Benchmark for CeNi5Sn (P63/mmc)

### Volume
| source | value | notes |
|---|---|---|
| lab | 14.68 Å³/atom | diffraction |
| r²SCAN | 14.19 Å³/atom | calculated |

### Density
| source | value | notes |
|---|---|---|
| lab | 8.78 g/cm³ | directly measured density |
| r²SCAN | 9.23 g/cm³ | calculated |